## CuAlTe$_2$ (copper aluminium ditelluride) in R3m, No. 160
optB88-vdW results
E$_{form}$: -0.31 eV atom⁻¹

## delta′-Ti2N in I41/amd
vdW-DF-cx results
remark: doubtful: it includes the strain energy of another functional's geometry
E$_{form}$: -1.63 eV atom⁻¹
experiment: Ti2N (P42/mnm): formation enthalpy -1.373 eV/atom (handbook value quoted as experimental)

## Ti$_2$Sn intermetallic in P6$_3$/mmc, No. 194
LAK results
remark: doubtful: it includes the strain energy of another functional's geometry
E$_{form}$: -0.25 eV atom⁻¹

## LuSiO in R-3m
HSE06 hybrid DFT results
remark: doubtful: it includes the strain energy of another functional's geometry
E$_{form}$: -2.25 eV atom⁻¹

## Ga$_8$B$_4$AsPSb$_{10}$ in Cm, No. 8
r2SCAN meta-GGA results
E$_{form}$: 0.04 eV atom⁻¹

## copper germanide Cu$_2$Ge$_3$ in P6$_3$/mmc, No. 194
DFT (PBEsol) results
E$_{form}$: 0.07 eV atom⁻¹

## NbMoCo$_3$Al$_3$ intermetallic in Pmm2, No. 25
HSE06 hybrid DFT results
E$_{form}$: -0.26 eV atom⁻¹

## Sc2TiC3 in P-3m1
TM results
remark: doubtful: it includes the strain energy of another functional's geometry
E$_{form}$: -0.47 eV atom⁻¹

## Hg$_2$SiGe$_2$ in Cm, No. 8
PET-OMAD-S (machine-learned potential) results
E$_{form}$: 0.22 eV atom⁻¹

## Mg5Hf3 in I4/mmm
BLYP results
remark: doubtful: it includes the strain energy of another functional's geometry
E$_{form}$: 0.14 eV atom⁻¹

## potassium gold selenide KAuSe$_2$ in P4/mbm, No. 127
AM05 results
remark: doubtful: it includes the strain energy of another functional's geometry
E$_{form}$: -0.56 eV atom⁻¹

## Ca$_3$Ag$_2$Ga intermetallic in P4/mmm, No. 123
OFR2 results
remark: doubtful: it includes the strain energy of another functional's geometry
E$_{form}$: -0.31 eV atom⁻¹

## YCu$_2$Bi$_2$Te$_2$O$_4$ in I4/mmm, No. 139
r²SCAN+D3(BJ) results
E$_{form}$: -1.53 eV atom⁻¹

## Pt$_3$Tl$_7$ intermetallic in Im-3m, No. 229
OFR2 results
remark: doubtful: it includes the strain energy of another functional's geometry
E$_{form}$: -0.11 eV atom⁻¹

## ScGaBr6 in Fm-3m
DFT (PBEsol) results
E$_{form}$: -1.15 eV atom⁻¹

## iron rhodium telluride FeRh$_2$Te$_4$ in P-1, No. 2
DFT-LDA results
remark: doubtful: it includes the strain energy of another functional's geometry
E$_{form}$: -0.19 eV atom⁻¹